Task: estimate the PET-OMAD-S (machine-learned potential) result for HgCdTe2 [P-4m2, #115].
Answer: transverse elastic wave velocity in the polycrystal 1.276 km/s and Debye temperature from elastic constants 131.7 K

Q: What does PBE give for calcium chromate(VI) [I41/amd, #141]?
A: The mean atomic volume is 14.1 A^3/atom.
When it is measured, the volume is 13.89 Å³/atom (diffraction).

Task: estimate the PBEsol result for RuIrGeV [P4mm, #99].
Answer: lowest q = 0 optical phonon frequency ν_opt (minus sign if imaginary) 58.57 cm⁻¹

Q: What does PBE+D3(BJ) give for rock-salt strontium monosulfide [Fm-3m, #225] (+0.75% (001) biaxial strain)?
A: The mean atomic volume is 27.2 A^3/atom.
Experiment gives unstrained SrS (Fm-3m) a volume of 27.14 Å³/atom (diffraction).

Task: estimate the PBEsol result for BiMg4Ba2As3 [Cm, #8].
Answer: transverse elastic wave velocity in the polycrystal 2.538 km/s, Debye temperature from elastic constants 275.0 K and mh* (harmonic average over directions) 0.204 m_0

Q: What does r2SCAN give for fcc iridium [Fm-3m, #225] (under 7.5 GPa pressure)?
A: The N(E) within ~0.2 eV of EF is 0.849 states/eV per atom, the ⟨vF⟩ is 8.392 10⁵ m/s, the orientationally averaged unscreened plasma frequency is 10.98 eV and the direction-averaged resistivity scaling figure of merit (ρ0λ) is 3.693 10⁻¹⁶ Ω m².
In the lab, Ir (Fm-3m) shows a product of resistivity and mean free path of 3.8 10⁻¹⁶ Ω m² (film, 295 K, by Fuchs' model, Fuchs-Sondheimer fit of resistivity against thickness).

Q: What does MACE-MPA-0 (machine-learned potential) give for Nb [Im-3m] (-1.5% biaxial strain in the (001) plane)?
A: The mean atomic volume is 18.0 A^3/atom.
In experiments on unstrained Nb (Im-3m), the volume is 17.98 Å³/atom (diffraction).

Q: What does PBEsol give for Al5NbTaTi [P4/mmm, #123]?
A: The N(E) within ~0.2 eV of EF is 0.360 states/eV per atom, the arithmetic mean of the Voigt and Reuss shear moduli is 76.19 GPa, the polycrystalline Young's modulus (Hill) is 191.8 GPa, the elastic stiffness coefficient c11 is 195.3 GPa, the elastic stiffness coefficient c12 is 143.2 GPa and the elastic stiffness coefficient c13 is 71.23 GPa.

Q: What does PBEsol give for L12 Cu3Pt (under 12 GPa pressure)?
A: The orientationally averaged unscreened plasma frequency is 6.832 eV and the direction-averaged resistivity scaling figure of merit (ρ0λ) is 8.165 10⁻¹⁶ Ω m².

Q: What does LDA give for delafossite copper(I) gallium oxide [R-3m, #166] (+2% (0001) biaxial strain) (remark: doubtful)?
A: The mean in-plane stress σ∥ (positive = tensile) is 5.438 GPa.

Task: estimate the PET-OMAD-S (machine-learned potential) result for ilmenite-type magnesium metagermanate (under 8 GPa pressure).
Answer: bulk modulus K 210 GPa
When MgGeO3 (ilmenite, R-3) at ambient pressure is measured, the bulk modulus is 195 GPa (powder, isothermal, diamond anvil cell XRD).

Task: estimate the SevenNet-l3i5 (machine-learned potential) result for PtRhIr2 [I4/mmm, #139].
Answer: lowest q = 0 optical phonon frequency ν_opt (minus sign if imaginary) 96.30 cm⁻¹

Q: What does PBE give for AuCuSn2 [P-3m1]?
A: The N(E) within ~0.2 eV of EF is 0.341 states/eV per atom and the ⟨vF⟩ is 11.06 10⁵ m/s.

Q: What does PET-OMAD-S (machine-learned potential) give for Al2InAs3 [P3m1, #156]?
A: The elastic stiffness coefficient c44 is 26.48 GPa, the ν (Hill average) is 0.288, the Vickers hardness (empirical model) is 4.618 GPa, the longitudinal wave velocity of the polycrystalline aggregate is 4.819 km/s, the transverse elastic wave velocity in the polycrystal is 2.628 km/s and the Debye temperature from elastic constants is 300.1 K.

Task: estimate the PBEsol result for iridium(IV) oxide [P42/mnm, #136] (under 4.5 GPa pressure).
Answer: ρλ along the c-axis 15.31 10⁻¹⁶ Ω m²

Q: What does WC give for rock-salt lithium chloride [Fm-3m, #225] (remark: doubtful)?
A: The mh* (harmonic average over directions) is 1.108 m_0.

Task: estimate the PBE result for A7 elemental antimony (under 1 GPa pressure) (remark: doubtful).
Answer: N(E) within ~0.2 eV of EF 0.070 states/eV per atom

Q: What does PET-OMat-S (machine-learned potential) give for AuCuIn [F-43m] (remark: without LO-TO splitting)?
A: The highest optical phonon frequency at Γ is 142 cm⁻¹.

Task: estimate the MACE-MPA-0 (machine-learned potential) result for rock-salt barium monotelluride (-2% (001) biaxial strain).
Answer: mean atomic volume 42.9 A^3/atom
Measurements on unstrained BaTe (Fm-3m) find a volume of 42.62 Å³/atom (diffraction).

Q: What does r2SCAN give for B1 niobium(IV) carbide?
A: The mean atomic volume is 11.3 A^3/atom.
Experimentally, NbC (Fm-3m) has a volume of 11.16 Å³/atom (diffraction).

Q: What does PBEsol give for AlBAs2 [P-4m2] (at 2 GPa)?
A: The volumetric change is -1.986 %.

Task: estimate the PBEsol result for zinc-blende ZnS (uniaxial strain ∥ [111]: -1%).
Answer: mean atomic volume 19.1 A^3/atom
Experiment gives unstrained ZnS (F-43m) a volume of 19.78 Å³/atom (diffraction).

Task: estimate the r2SCAN result for CsCl-type RuZr (under 6 GPa pressure).
Answer: room-temperature resistivity 5.7 μΩ cm

Q: What does r2SCAN give for rock-salt TiN [Fm-3m] (+1.6% uniaxial strain along [111])?
A: The calculated energy gap is 0.00 eV.
Experiment gives unstrained TiN (rock-salt (B1), Fm-3m) a band gap of 0 eV (a metal, no gap).

Q: What does PET-OMAD-S (machine-learned potential) give for KRbCl2 [P4/mmm, #123]?
A: The transverse elastic wave velocity in the polycrystal is 1.901 km/s and the Debye temperature from elastic constants is 196.6 K.
In the lab, K0.5Rb0.5Cl (alloy, rock salt, Fm-3m) shows a transverse speed of sound of 1.851 km/s (300 K, Hill average from single-crystal constants, resonance) and a Debye temperature of 191 K (300 K, from elastic constants, Hill average from single-crystal constants, resonance).

Q: What does PBEsol give for cassiterite (tin(IV) oxide) (+3% (001) biaxial strain)?
A: The lattice strain Δd/d0 of the (001) planes is -1.882 %.

Task: estimate the PET-OMAD-S (machine-learned potential) result for antifluorite dilithium sulfide (under +1.5% shear between [110] and [001]) (remark: without LO-TO splitting).
Answer: highest optical phonon frequency at Γ 382 cm⁻¹
In the lab, unstrained Li2S (Fm-3m) shows a highest zone-centre phonon of 373 cm⁻¹ (powder, Raman spectroscopy).

Q: What does PBEsol give for Mg3ZnF8 [Immm]?
A: The arithmetic mean of the Voigt and Reuss shear moduli is 46.71 GPa, the polycrystalline Young's modulus (Hill) is 121.9 GPa, the maximum zone-centre phonon frequency ω_max of the modelled cell is 513.2 cm⁻¹, the formation energy referenced to the P42/mnm phases of MgF2 and ZnF2 is 1.334 meV per atom, the ν (Hill average) is 0.305 and the longitudinal wave velocity of the polycrystalline aggregate is 6.775 km/s.

Q: What does LDA give for CuRuTi2 [P4mm, #99]?
A: The N(E) within ~0.2 eV of EF is 0.957 states/eV per atom and the ⟨vF⟩ is 2.681 10⁵ m/s.

Q: What does PET-OMAD-S+D3(BJ) (machine-learned potential) give for GaAl2ScN4 [R-3m, #166]?
A: The arithmetic mean of the Voigt and Reuss shear moduli is 173.6 GPa, the polycrystalline Young's modulus (Hill) is 418.5 GPa, the elastic stiffness coefficient c11 is 499.7 GPa, the elastic stiffness coefficient c12 is 122.8 GPa, the elastic stiffness coefficient c13 is 84.90 GPa and the elastic stiffness coefficient c33 is 547.2 GPa.

Task: estimate the r2SCAN result for tantalum(III) nitride [P-62m, #189].
Answer: phonon-induced electrical resistivity parallel to the basal plane at 300 K 11.04 μΩ cm, c-axis resistivity due to electron-phonon scattering at 300 K 11.44 μΩ cm, λep 0.115 and mean free path of electrons at 300 K 33.78 nm
Experimentally, it has a resistivity of 128 μΩ cm (ε).

Task: estimate the PBEsol result for Si2GeSn [Fmm2, #42].
Answer: Debye temperature from elastic constants 319.6 K